{"compound": "Ga5Al3Te3Se5", "space_group": "P3m1", "system": "Fe substituting for Ga (site 4 of 5), 1 in 15", "method": "LDA", "remark": "doubtful: the moment doesn't fit the electron count, so bands are partly filled on this k-mesh", "net magnetic moment of the simulation cell (spin only) [μB]": 3.692, "highest spin moment of any atom [μB]": 3.001}
{"compound": "FrNa2Li2CuP2", "space_group": "C2/m, No. 12", "method": "r2SCAN", "remark": "doubtful: the cell and its end members may not have kept one structure", "mixing energy relative to FrNa2Cu3P2 and FrNa2Li3P2 in the R-3m structure [meV/atom]": -14.47}
{"compound": "CsRbPdSe2", "space_group": "Imm2", "system": "(010) surface, 7.6 Å film", "method": "HSE06", "nearest-neighbor distance averaged over all atoms [Å]": 2.813, "separation of the film's two opposite outermost atomic planes [Å]": 6.269, "minimum interatomic distance [Å]": 2.503}
{"compound": "CdGa2Se2Te2", "space_group": "P1, No. 1", "method": "PBEsol", "Hill-averaged shear modulus GH [GPa]": 18.22, "aggregate Young's modulus Y (VRH) [GPa]": 46.08, "Poisson's ratio (Voigt–Reuss–Hill average)": 0.264}
{"compound": "Ti4N5", "space_group": "I4/m, No. 87", "method": "PET-OMAD-S (machine-learned potential)", "ΔHf [eV atom⁻¹]": -1.7}
{"compound": "TiZn", "space_group": "P4/mmm", "method": "r2SCAN", "atomic volume [Å³ per atom]": 15}
{"compound": "AgZnPS4", "space_group": "I-4", "system": "(100) surface, 14.2 Å film", "method": "r2SCAN", "surface energy per unit area [J/m²]": 0.3}
{"compound": "TaIrSi", "space_group": "Pnma, No. 62", "system": "substitutional vanadium impurity at the tantalum site, 1/8 substitution", "method": "PBEsol", "DOS near EF (about ±0.4 eV) [states/eV per atom]": 0.385}
{"compound": "rhombohedral LaCuO3", "method": "r2SCAN", "atomic volume [Å³ per atom]": 11, "observed": "volume = 11.54 Å³/atom (diffraction)"}
{"compound": "Ba2AuO2Br", "space_group": "R-3m, No. 166", "system": "(11-20) slab, 4.3 Å thick", "method": "r2SCAN", "ionisation energy [eV]": 3.6}
{"compound": "HfMoCN", "space_group": "P31m, No. 157", "system": "substitutional indium impurity at the molybdenum site (InMo) (3-fold site), 1/9 substitution", "method": "r2SCAN", "substitution energy E_sub [eV]": 1.6}
{"compound": "ordered GaTe0.25Se0.25S0.5", "system": "2D sheet", "method": "vdW-DF-cx", "remark": "doubtful", "CBM depth below vacuum [eV]": 4.2}